Computed values

We ran PBE on a sheet of AuInS₂ and found that its minimum optical phonon frequency ω_min at the Γ point (imaginary modes negative) is 33.19 1/cm.
When a sheet of Sb₂Se₂Te (biaxially strained in plane by +1.5%) is calculated with MACE-MPA-0 (machine-learned potential), the minimum optical phonon frequency ω_min at the Γ point (imaginary modes negative) is 45.65 1/cm.
When Al3PAs2 (P3m1) (+2.4% biaxial strain in the (0001) plane) is calculated with GW (G0W0@PBE), the calculated minimum direct band gap is 2.344 eV.
When ordered AlP₀.₇₅As₀.₂₅ (No. 38) (+1.2% uniaxial strain parallel to [010]) is calculated with r2SCAN, the cell length a is 3.909 Å, the lattice parameter b is 7.911 Å, the unit cell dimension c is 10.99 Å, the D_calc is 2.696 g/cm^3, the mean nearest-neighbor separation is 2.387 Å and the shortest P–neighbor distance in the first coordination shell is 2.378 Å.
When MgZnO2 (I41/amd) is calculated with r2SCAN, the V/N is 9.5 Å³/atom.
When Al₂NP (No. 160) is calculated with PBE, the V/N is 15.3 Å³/atom.
When iron monoantimonide (No. 194) (spin polarization neglected) is calculated with LDA, the DOS near EF (about ±0.4 eV) is 1.362 states/eV per atom.
We ran PET-OMAD-S (machine-learned potential) on Au₂AgSi (No. 187) (at 0.5 GPa) and found that its V/N is 18.5 Å³/atom.
We ran r2SCAN on Pb₂YNbO₆ (No. 225) and found that its minimum optical phonon frequency ω_min at the Γ point (imaginary modes negative) is -193.9 1/cm.
When ordered CuS₀.₈Se₀.₂ (No. 160) is calculated with PET-OMat-S (machine-learned potential), the bulk modulus B is 81 GPa.
When lithium gallium selenide (No. 40) is calculated with revPBE, the mh* (harmonic average over directions) is 0.652 m₀.
When HgCl (I4/mmm) is calculated with SevenNet-0+D3(BJ) (machine-learned potential), the formation energy is -0.66 eV per atom. In the lab, it shows a formation enthalpy of -265.37 kJ/mol for Hg2Cl2 (calomel, 298 K).
We ran LDA on Hf₃Ti₂MoN₆ (No. 6) (biaxially strained by -2.4% in the (010) plane) and found that its DOS near EF (about ±0.4 eV) is 0.396 states/eV per atom.
When In4GaAs3N8 (P3m1) is calculated with r2SCAN, the V/N is 14.6 Å³/atom.
We ran rev-vdW-DF2 on ZnSnO₂ (No. 129) (at 16 GPa) and found that its V/N is 13.0 Å³/atom.
We ran LDA on ordered MoS₁.₅Se₀.₅ (No. 164) (remark: doubtful: it includes the strain energy of another functional's geometry) and found that its ΔE relative to the P3m1 configuration is 1.287 meV/atom.
We ran PBEsol on BaSrTi2O6 (Cm) and found that its V/N is 12.3 Å³/atom.
We ran r2SCAN on BaPbPBr (No. 25) and found that its V/N is 44.7 Å³/atom.
We ran PBEsol on Pb2SbNbO6 (Amm2) and found that its cell length a is 8.073 Å, its lattice parameter b is 6.175 Å, its unit cell dimension c is 6.221 Å, its D_calc is 7.765 g/cm^3 and its mean nearest-neighbor separation is 2.065 Å.
We ran LDA on zinc germanium arsenide (No. 160) and found that its V/N is 22.0 Å³/atom. Experimentally, ZnGeAs2 (I-42d) has a volume of 22.40 Å³/atom (diffraction).
We ran PBEsol on MnFe₂Pd₃Ni₆ (No. 6) (+1.5% uniaxial strain parallel to [001]) and found that its DOS near EF (about ±0.4 eV) is 0.783 states/eV per atom, its spin polarization ratio near the Fermi energy is -41.20 %, its largest local spin magnetic moment μ_spin is 3.448 μB, its E_strained − E_unstrained is 1.692 meV/atom and its longitudinal stress in uniaxial tension (+) or compression (−) is 3.024 GPa.
We ran r2SCAN on CaF2-type PtGa₂ (using the PtAl₂ cell parameters) and found that its bulk modulus B is 145 GPa.
When RbKCoF4 (P-1) is calculated with PBE+U, the magnetization M is 0.43 μB per atom.
We ran HSE06@PBE on Sr2HfPbO6 (P4/mmm) and found that its calculated VBM–CBM gap is 2.08 eV.
We ran PBE+D3(BJ) on KSb₂NbO₆ (No. 99) and found that its me* is 0.56 m₀.
We ran r2SCAN on B2 MgTl and found that its V/N is 23.9 Å³/atom. Experiment gives it a volume of 23.88 Å³/atom (diffraction).
When Mg₂TiGeO₆ (No. 146) (biaxially strained by +0.8% in the (0001) plane) is calculated with MACE-MPA-0 (machine-learned potential), the E_strained − E_unstrained is 1.612 meV/atom and the half-trace of the in-plane stress tensor (compression negative) is 3.101 GPa.
We ran rev-vdW-DF2 on CuGeSb₂Se₅ (No. 156) and found that its formation energy is -0.21 eV per atom.
We ran SevenNet-l3i5 (machine-learned potential) on Ni₂TlSe₂ (No. 139) and found that its V/N is 20.2 Å³/atom. Experimentally, it has a volume of 20.04 Å³/atom (diffraction).
When ordered CsAgSi₀.₅Ge₀.₅O₃ (No. 5) is calculated with MACE-MPA-0+D3(BJ) (machine-learned potential), the V/N is 18.1 Å³/atom.
When Mg₂Zn (No. 187) is calculated with BLYP (remark: doubtful: it includes the strain energy of another functional's geometry), the formation energy is -0.04 eV per atom.
When RbNbF₃ (No. 221) (+1.2% uniaxial strain parallel to [110]) is calculated with CHGNet 0.3.0 (machine-learned potential), the V/N is 17.5 Å³/atom.